{"compound": "trigonal ordered Si0.5Ge0.5", "space_group": "P3m1, trigonal", "method": "PET-OMAD-S (machine-learned potential)", "remark": "without LO-TO splitting", "ω_max(Γ) [cm-1]": 476, "measured": "Si0.5Ge0.5 (diamond-type random alloy, Fd-3m): highest zone-centre phonon = 490 cm⁻¹ (film, 300 K, Raman scattering)"}
{"compound": "rhombohedral Sc3AlO6", "space_group": "R3, rhombohedral", "method": "PBE", "remark": "without LO-TO splitting", "ω_max(Γ) [cm-1]": 645}
{"compound": "wurtzite BN", "method": "PBEsol", "remark": "without LO-TO splitting", "ω_max(Γ) [cm-1]": 1118, "measured": "BN (hexagonal, P63/mmc): highest zone-centre phonon = 1370 cm⁻¹ (Lorentz oscillator parameters from literature infrared data)"}
{"compound": "CaCoF4", "space_group": "Cmmm", "method": "PET-OMat-S (machine-learned potential)", "remark": "without LO-TO splitting", "ω_max(Γ) [cm-1]": 455}
{"compound": "Sn2SeS3", "system": "sheet, +3% biaxial strain in its plane", "method": "PBE", "remark": "without LO-TO splitting", "ω_max(Γ) [cm-1]": 308}
{"compound": "1T-SnSe2", "space_group": "P-3m1", "system": "+2.25% uniaxial strain along [11-20]", "method": "PBE+D3(BJ)", "remark": "without LO-TO splitting", "ω_max(Γ) [cm-1]": 235}
{"compound": "GaAl3N4", "space_group": "P-43m", "system": "+5.4% shear strain between [001] and [110]", "method": "PBEsol", "remark": "without LO-TO splitting", "ω_max(Γ) [cm-1]": 716}
{"compound": "hexagonal CrN", "space_group": "P-6m2, hexagonal", "method": "PBE", "remark": "without LO-TO splitting", "ω_max(Γ) [cm-1]": 575, "measured": "CrN (Fm-3m): highest zone-centre phonon = 403 cm⁻¹ (film, 300 K, far-infrared ellipsometry)"}
{"compound": "rhombohedral ScBN2", "space_group": "R3m, rhombohedral", "method": "PBE", "remark": "without LO-TO splitting", "ω_max(Γ) [cm-1]": 976}
{"compound": "rhombohedral SnHgSe2", "space_group": "R-3m, rhombohedral", "method": "PBE", "remark": "without LO-TO splitting", "ω_max(Γ) [cm-1]": 125}
{"compound": "tetragonal Mg2PdZn", "space_group": "P4/mmm, tetragonal", "system": "-3% uniaxial strain along [110]", "method": "PBE", "remark": "without LO-TO splitting", "ω_max(Γ) [cm-1]": 280}
{"compound": "tetragonal Sr2SnZrO6", "space_group": "I4/m, tetragonal", "method": "PBEsol", "remark": "without LO-TO splitting", "ω_max(Γ) [cm-1]": 778}